{"formula": "(110)-oriented FeMoTa4 surface", "sg": "P4/mmm", "case": "slab: large", "xc": "RPBE", "N adsorption energy (RPBE) [eV]": -2.56}
{"formula": "OsWSc", "sg": "Cmcm", "xc": "r2SCAN+rVV10", "mean surface energy of the equilibrium morphology [J/m^2]": 2.905, "Wulff area fraction of the main facet family [%]": 20, "degree of flatness of the equilibrium particle shape": 1.02, "elongation of the equilibrium morphology": 1, "Wulff crystal sphericity": 0.97, "5 nm particle formation energy [eV atom⁻¹]": 0.124}
{"formula": "Cr5V4", "sg": "I4/mmm", "xc": "PBEsol", "cell volume per atom [A^3/atom]": 11.8}
{"formula": "Mn3BaO6", "sg": "P21/c", "xc": "r2SCAN", "shear modulus G [GPa]": 38, "Young's modulus [GPa]": 101}
{"formula": "Ru2LaSi2N", "sg": "I4/mmm", "xc": "r2SCAN", "cell volume per atom [A^3/atom]": 16.0}
{"formula": "BeZnTe2", "sg": "P-4m2", "xc": "r2SCAN+rVV10", "cell volume per atom [A^3/atom]": 25.2}
{"formula": "SnGe7Te8", "sg": "R3m", "case": "Sb substituting for Te", "xc": "a hydrogen-like model (on r2SCAN+rVV10's band mass)", "remark": "a hydrogen-like estimate", "acceptor CTL w.r.t. VBM [eV]": 0.00, "deepest defect level measured from the nearest band edge [eV]": 0.00}
{"formula": "(10-11)-oriented Ti3Se3S surface", "sg": "P63/m", "xc": "r2SCAN", "E_vac − E_F [eV]": 4.71}
{"formula": "(101)-oriented GaBe2CuS4 surface", "sg": "I-42m", "xc": "r2SCAN", "E_surf [J/m^2]": 0.71}
{"formula": "Al7SbSi16O42(O2)3", "sg": "P1", "xc": "r2SCAN+rVV10", "bulk modulus K [GPa]": 58}
{"formula": "(100)-oriented LuLiCl4 surface", "sg": "P2/c", "xc": "r2SCAN", "ionization potential [eV]": 8.42}
{"formula": "Pt3Bi4Te2", "sg": "P31m", "case": "(0001) surface", "xc": "r2SCAN", "r2SCAN-calculated energy of nondissociative adsorption of H2O [eV]": -0.13}
{"formula": "VLiRb2O4", "sg": "Cmc21", "xc": "HSE06", "calculated VBM–CBM gap [eV]": 5.62, "measured": "optical gap 3.8 eV (at an unstated temperature, by diffuse reflectance, on a polycrystalline sample)"}
{"formula": "(110)-oriented In2SiSe surface", "sg": "I-42d", "xc": "r2SCAN", "ionization potential [eV]": 5.14}
{"formula": "Ga2BaAs2", "sg": "P21/c", "xc": "r2SCAN", "formation energy from the elements [eV atom⁻¹]": -0.81}
{"formula": "Bi4O4Se3", "sg": "Cm", "xc": "r2SCAN+rVV10", "formation energy from the elements [eV atom⁻¹]": -0.96}
{"formula": "SiSeS", "sg": "P21/c", "xc": "DD-r2SCANH with spin-orbit coupling", "bandgap difference (lowest direct − fundamental, DD-r2SCANH) [eV]": 0.02}
{"formula": "SnCa2GeSi2O10", "sg": "P-1", "xc": "a hybrid's calculation of manganese's light (HSE06 ΔSCF on r2SCAN+U's structure, scaled to measurement)", "E_em(Mn²⁺) [eV]": 2.068}
{"formula": "GdGaO3", "sg": "Pnma", "xc": "r2SCAN", "calculated smallest direct gap [eV]": 4.71}
{"formula": "Sc4CoAs", "sg": "P4/nbm", "xc": "r2SCAN", "formation energy from the elements [eV atom⁻¹]": -0.55}
{"formula": "Sn8Ti15ZrO48", "sg": "C2", "xc": "r2SCANh", "formation energy from the elements [eV atom⁻¹]": -2.82}
{"formula": "(310)-oriented Al3Zr5 surface", "sg": "I4/mcm", "xc": "r2SCAN", "E_surf [J/m^2]": 1.91}
{"formula": "RuBa3O7", "sg": "P4/mbm", "xc": "r2SCAN", "formation energy from the elements [eV atom⁻¹]": -2.01}
{"formula": "Ca4BiBr5", "sg": "C2/m", "xc": "r2SCAN+rVV10", "formation energy from the elements [eV atom⁻¹]": -1.98}